{"compound": "CsCl-type NpAs", "space_group": "Pm-3m, #221", "method": "GGA-PBEsol", "average volume per atom [Å³ per atom]": 20, "experiment": "NpAs (Fm-3m): volume 24.67 Å³/atom (diffraction)"}
{"compound": "SrSn2As2", "space_group": "R-3m", "method": "r²SCAN", "average volume per atom [Å³ per atom]": 28, "experiment": "volume 27.27 Å³/atom (diffraction)"}
{"compound": "tetragonal Co4Ga3Ge", "space_group": "P4/mmm, #123", "method": "PET-OMat-S (machine-learned potential)", "average volume per atom [Å³ per atom]": 12}
{"compound": "tetragonal Cs2SrMgBi2", "space_group": "P-4m2, #115", "method": "PET-MAD-S 1.6 (machine-learned potential)", "average volume per atom [Å³ per atom]": 45}
{"compound": "tetragonal Zr2MoGe2", "space_group": "P4/mbm, #127", "method": "PET-OMat-S (machine-learned potential)", "average volume per atom [Å³ per atom]": 18}
{"compound": "monoclinic Tl2HgBr4", "space_group": "C2/m, #12", "method": "PET-MAD-S 1.6 (machine-learned potential)", "average volume per atom [Å³ per atom]": 35}
{"compound": "brookite (TiO2)", "method": "GGA-PBEsol", "average volume per atom [Å³ per atom]": 11, "experiment": "volume 10.72 Å³/atom (diffraction)"}
{"compound": "orthorhombic Zn2PbTe4", "space_group": "Fmm2, #42", "method": "GGA-PBEsol", "average volume per atom [Å³ per atom]": 31}